Computed values

r2SCAN+rVV10 predicts that C₁₂H₁₉NO₄ [P2₁, #4] has a C46 of -0.5 GPa. r2SCAN+rVV10 gives C₆H₈CuN₆O₈ [P2₁/c, #14] a CBM effective mass of 38.00 m₀. r2SCAN meta-GGA gives YHf₂Zr₃N₆ [C2/m, #12] a modulus of rigidity of 161 GPa, an E-modulus of 398 GPa, a Poisson's ratio (μ) of 0.23, a D_calc of 9.08 g/cc, a bulk modulus B of 250 GPa and an A^U of 0.23. r2SCAN+rVV10 predicts that Ga₂GeSe₆ [C2/c, #15] has an atomic volume of 28.2 A^3/atom. r2SCAN meta-GGA predicts that Hf₄Ni₇Ge₆ [Im3̄m, #229] has a magnitude of the Ni spin magnetic moment with spin-orbit coupling of 0.28 Bohr magnetons and a net spin magnetisation including spin-orbit coupling of 2.55 μB per formula unit. r2SCAN+U shifted to the HSE06 gap predicts that SnV₂(P₂O₇)₂ [P1, #1] has a refractive index at 589 nm for light polarized at 38° to b of 1.76, a refractive index at 589 nm for light polarized at 52° to a of 1.80 and a refractive index n for 589 nm light polarised at 47° to the c axis of 1.83. r2SCAN meta-GGA predicts that La₂Pd₃GaSi₄ [P4̄m2, #115] has a number of electrons in occupied 5d states per La atom of 2.3, an occupied La 5d band centre relative to E_F of -2.74 eV, a number of electrons in occupied 4f states per La atom of 0.2, an occupied La 4f band centre relative to E_F of -2.00 eV, a number of electrons in occupied 4d states per Pd atom of 9.2 and an occupied Pd 4d band centre relative to E_F of -4.11 eV. r2SCAN meta-GGA predicts that Co₆Si₂B [P6̄2m, #189] has an average Bader volume of Co of 10.3 Å^3, an average Bader volume of Si of 10.7 Å^3 and an average Bader volume of B of 7.2 Å^3. r2SCAN+U+rVV10 predicts that C₂H₉N₂O₅PTi [P2₁/c, #14] has an atomic volume of 8.1 A^3/atom. Experiment gives it a volume of 8.28 Å³/atom (293 K, diffraction). r2SCAN+rVV10 predicts that Pr₂SnI₂ [P3̄m1, #164] has an E_f of -1.36 eV atom⁻¹. r2SCAN meta-GGA gives Na₂Cr₂PuS₆ [C2/m, #12] a magnetic moment of 0.91 μ_B/atom. r2SCAN meta-GGA gives Ca₂Zn₂In [Cmmm, #65] an interband ε_2 at 3 eV of 11 and an interband ε_2 at 5 eV of 3.8.